DFT results

When undoped Li2O (Fm-3m) is measured, the band gap is 8.0 eV. Within PBEsol, Se substituting for O in Li2O (Pnma) (1 in 16) is found to have a computed largest spacing between adjacent energy levels near the Fermi level of 4.869 eV and a computed ε(lowest unoccupied) − ε(highest occupied) of 4.869 eV.

Within PBEsol, CaGaPt$_2$Sn (P4/nmm) is found to have a formation enthalpy of -0.78 eV atom⁻¹.

The (0001) surface plane of Nb$_3$Pt$_2$Ti$_4$ (P$\bar{3}$m1) (8.4 Å film) was studied in LDA, where its vacuum work function equals 3.70 eV.

Within r²SCAN+SOC, CaSnZn (Pnma) is found to have a computed electronic band gap of 0.00 eV.

Within r2SCAN, the (100) surface plane of Ag$_2$BaZn$_2$ (I4/mmm) (7.1 Å film) is found to have a specific surface energy of 0.69 J/m^2.

Within r²SCAN+SOC, Y3ZnGa3Ge2 (P-62m) (remark: doubtful: it includes the strain energy of another functional's geometry) is found to have a formation enthalpy of -0.69 eV atom⁻¹.

The (100) surface plane of SSe$_4$Sr$_5$ (I4/mmm) (6.5 Å film) was studied in HSE06, where its IP equals 4.16 eV.

V substituting for Hf in Hf2ZrTiSe8 (C2/m) (1 in 8) was studied in MACE-MPA-0+D3(BJ) (machine-learned potential), where its substitution energy equals 2.32 eV.

Al$_6$Co$_5$ (Immm) was studied in PBEsol, where its density of states within about 0.4 eV of the Fermi energy equals 0.462 states/eV per atom.

Au$_2$Sn$_2$Sr$_3$ (C2/m) was studied in HSE06 (remark: doubtful: it includes the strain energy of another functional's geometry), where its formation enthalpy equals -0.70 eV atom⁻¹.

Ba$_2$O$_9$PbSrZr$_2$ (P$\bar{3}$m1) was studied in mBEEF, where its harmonic mean of the directional hole effective masses equals 1.341 m₀.

Experimentally, NiTi2 (Fd-3m) has a volume of 14.94 Å³/atom (diffraction). NiTi$_2$ (Fmmm) was studied in EAM (force field), where its V/N equals 15.4 Å³ per atom.

A neutral vacancy on the oxygen sublattice (site 2 of 3) in tetragonal Pb₂HfNbO₆ (I4mm, no. 107) (30-site supercell) was studied in r2SCAN, where its density of states within about 0.4 eV of the Fermi energy equals 0.337 states/eV per atom.

Within MACE-MPA-0 (machine-learned potential), the point defect O$_{i}^{0}$ in BiCa$_2$O$_6$Ta (R$\bar{3}$) (30-atom cell, from the pure elements) (remark: doubtful: the cells may differ in a second way, such as a distortion that only some of them made, so their differences needn't come from the stated change) is found to have a formation energy E$_f$ of 0.18 eV.

Within PBEsol, Ag$_2$CuSnTe$_4$ (I$\bar{4}$2m) is found to have a density of states within about 0.4 eV of the Fermi energy of 0.429 states/eV per atom.

The point defect Sr$_{Ba}$ (6-fold site) in As$_4$Ba$_3$Mg$_2$ (C2/m) (1 in 12) was studied in PBE0 (remark: doubtful: the run may have ended in a false, metastable or unconverged electronic or spin state), where its computed largest spacing between adjacent energy levels near the Fermi level equals 0.446 eV and its computed ε(lowest unoccupied) − ε(highest occupied) equals 0.446 eV.

Within SG4, NaPSe$_3$ (P$\bar{1}$) (remark: doubtful: it includes the strain energy of another functional's geometry) is found to have a formation enthalpy of -0.38 eV atom⁻¹.

Co$_3$Ir$_3$Mn$_3$Pb$_2$Si (Imm2) was studied in r2SCAN, where its formation enthalpy equals -0.14 eV atom⁻¹.

Within PBEsol, the point defect Gd$_{La}$ in GeLa$_2$MgO$_6$ (R$\bar{3}$) (1 in 6) is found to have a substitution energy of 0.31 eV.

The point defect S$_{O}$ (site 2 of 4) in BaO$_4$Te (P2$_1$/c) (1 in 32) was studied in HSE06, where its computed largest spacing between adjacent energy levels near the Fermi level equals 3.999 eV and its computed ε(lowest unoccupied) − ε(highest occupied) equals 3.999 eV.

Within PBEsol, a (10$\bar{1}$0)-oriented slab of Cu$_3$Ga$_2$Pd$_4$ (about 7 Å thick (on the ordered crystal's own axes), with Zn for the outermost Cu) is found to have a mean nearest-neighbour distance of 2.513 Å, a thickness d from the bottommost to the topmost atom of 5.771 Å and a substituent–host NN distance in the slab of 2.475 Å.

Within HSE06, the point defect V$_{S}^{0}$ (site 2 of 4) in Bi$_5$S$_7$ (C2/m) (36-atom cell, S-rich) (remark: doubtful: it includes the strain energy of another functional's geometry) is found to have a formation energy E$_f$ of 0.19 eV.

Within r2SCAN, Hg$_3$Te$_5$Zn$_2$ (Cm) is found to have an a-axis length of 7.833 Å, a lattice constant b of 22.52 Å and a lattice parameter c of 4.500 Å.

Cs3PSe2S (Cm) was studied in M08-SO, where its computed electronic band gap equals 4.54 eV.